Calculated properties

AlTi₃C (P4/mbm, #127) by r²SCAN -> compression modulus 161 GPa; vs lab value: AlTi3C (Pm-3m): bulk modulus = 140.4 GPa (powder)
Nb₄TaSb₂ (I4/mmm, #139) by r2SCAN+rVV10 -> ħω_p,a 5.16 eV, plasma frequency ωp along b 5.16 eV, unscreened plasma frequency along c 2.96 eV, largest plasma energy ħω_p along any direction 5.16 eV